First-principles data

Calculations on Cd₃Se₄Sn in I4̄2m, no. 121 with DFT (r2SCAN) yield a volume of 31.0 Å³/atom. With vdW-DF3-opt1, we obtain for MoNb₂Pd in P4/mmm, no. 123 a formation enthalpy of -0.16 eV/atom. Calculations on H₆HfK₂ in P6̄2m, no. 189 (under biaxial strain of +1.5% in the (0001) plane, other dimensions fixed) with DFT (r2SCAN) yield a total (electronic + ionic) dielectric constant of 7.2. With DFT-PBEsol, we obtain for Bi₂S₃Te in P1, no. 1 (remark: doubtful: the cell and its end members may not have kept one structure) an energy relative to the composition-weighted average of BiS₂ and BiTe₂ in their P1̄ forms of 23.30 meV/atom. Calculations on RbYSe2 in R3m with TPSS (remark: doubtful: it includes the strain energy of another functional's geometry) yield a formation enthalpy of -1.84 eV/atom. With DD-r²SCANH, we obtain for Cs2PdF6 in P-3m1 a calculated Eg of 7.25 eV. As measured, LiNbO3 (R3c) at ambient pressure has a = 5.148, c = 13.863 Å (297 K). As measured, LiNbO3 (trigonal, R3c) at ambient pressure has a density of 4.64 g/cm³ (X-ray density). With DFT (r2SCAN), we obtain for trigonal lithium niobate (at 12 GPa) a cell length a of 4.984 Å, a cell length c of 13.55 Å, a crystallographic density Dx of 5.053 g/cm3, a mean distance to the closest neighbouring atom of 1.885 Å, a shortest center-to-vertex distance in the Li coordination polyhedron of 1.941 Å and a maximum distance from Li to its first-shell neighbors of 2.151 Å. Calculations on NbRuCu in I4mm with optB88-vdW yield a volume of 14.9 Å³/atom. With hybrid DFT (HSE06), we obtain for AuIn₂Pd in Immm, no. 71 a N(E) within ~0.4 eV of EF of 0.210 states/eV per atom. Calculations on NaCaBi in F-43m with MN15 yield a calculated Eg of 2.29 eV. With hybrid DFT (HSE06), we obtain for methane in C2/c, no. 15 (at 8 GPa) a calculated lowest direct band-gap energy E_dir of 10.00 eV. Calculations on BaAg2Sn2 in I4/mmm (+1.5% biaxial strain in the (100) plane, other dimensions held) with DFT (r2SCAN) (remark: without LO-TO splitting) yield a highest-frequency Γ mode without LO–TO splitting of 138 cm⁻¹. When HfSi2 (Cmcm) is measured, the volume is 16.23 Å³/atom (diffraction). Calculations on hafnium disilicide in P6₂22, no. 180 with r²SCAN+rVV10 yield a volume of 15.9 Å³/atom. Calculations on Rh₅W₃ in Amm2, no. 38 with hybrid DFT (HSE06) yield a bulk modulus of 326 GPa. Calculations on Mg₄S₅Se₃Zn₄ in P3m1, no. 156 with hybrid DFT (HSE06) yield a calculated Eg of 2.81 eV. Calculations on AlAs₃BIn in Pmn2₁, no. 31 with PET-OMAD-S (machine-learned potential) yield a Hill shear modulus of 39.66 GPa, a Hill Young's modulus EH of 100.9 GPa, a Voigt-Reuss-Hill Poisson ratio ν_VRH of 0.272, a theoretical Vickers hardness (Hv, empirical model) of 5.988 GPa, a longitudinal sound speed in the polycrystalline material of 5.027 km/s and a shear sound speed (polycrystalline) of 2.814 km/s. Calculations on Ag2Tl in Cm with PET-OMat-S (machine-learned potential) yield a formation enthalpy of 0.10 eV/atom. With DFT-PBEsol, we obtain for InO₁₂Sc₇ in Pm, no. 6 a calculated Eg of 2.63 eV. With PET-OMAD-S+D3(BJ) (machine-learned potential), we obtain for Ga₃Se₂Te in Cm, no. 8 (under biaxial strain of +1% in the (001) plane, other dimensions fixed) an energy relative to the unstrained structure of 1.285 meV/atom and an average in-plane normal stress (+ tensile, − compressive) of 0.801 GPa. Calculations on K2Na2MgZn3P4 in Fmm2 (+3% uniaxial strain along [100], other dimensions held) with hybrid DFT (HSE06) (remark: without LO-TO splitting) yield a highest-frequency Γ mode without LO–TO splitting of 337 cm⁻¹. With PET-MAD-S 1.6+D3(BJ) (machine-learned potential), we obtain for Hf₂S₆Sn in P3̄m1, no. 164 (at 0.5 GPa) (remark: without LO-TO splitting) a highest-frequency Γ mode without LO–TO splitting of 371 cm⁻¹. Calculations on AsPRh₃ in I2₁2₁2₁, no. 24 (+2.4% (100) biaxial strain) with DFT-PBEsol yield a calculated Eg of 0.00 eV. With DFT-PBEsol, we obtain for Ag₂HgLaSi in I4mm, no. 107 a bulk modulus of 91 GPa. With DFT (r2SCAN), we obtain for AlBGa₂P₄ in R3m, no. 160 a volume of 18.2 Å³/atom. Calculations on Ag₂MgSc₃ in P4/mmm, no. 123 with DFT-PBEsol yield a volume of 20.4 Å³/atom. With DFT-PBEsol, we obtain for Bi₂MgO₄ in C2/m, no. 12 a volume of 14.8 Å³/atom. Experiment gives CaTe (Fm-3m) a volume of 31.93 Å³/atom (diffraction). With DFT (LDA), we obtain for calcium telluride in P6₃/mmc, no. 194 a volume of 30.3 Å³/atom. With DFT (LDA), we obtain for AuNiPtTa in I4̄m2, no. 119 (cell parameters taken from TaIrPtNi) a net spin moment of 0.00 μ_B/atom. With OFR2, we obtain for NbS₂SeTeW in Pm, no. 6 a N(E) within ~0.4 eV of EF of 0.404 states/eV per atom. With vdW-DF, we obtain for AuLiTlY in F4̄3m, no. 216 a softest optical mode frequency at q = 0 (negative if unstable) of 96.90 cm⁻¹. Calculations on Ru2NiAl3 in P-3m1 (+1.5% biaxial strain in the (0001) plane) with vdW-DF3-opt2 yield a N(E) within ~0.2 eV of EF of 0.243 states/eV per atom, an energy relative to the unstrained structure of 7.115 meV/atom and an average in-plane normal stress (+ tensile, − compressive) of 5.782 GPa. Calculations on Al₃GaN₄ in C2/m, no. 12 (at 12 GPa) with DFT (r2SCAN) yield a cell length a of 9.450 Å, a b lattice parameter of 2.849 Å, a cell length c of 4.936 Å, a crystallographic density Dx of 5.246 g/cm3, a mean distance to the closest neighbouring atom of 1.998 Å and a shortest center-to-vertex distance in the Ga coordination polyhedron of 2.043 Å.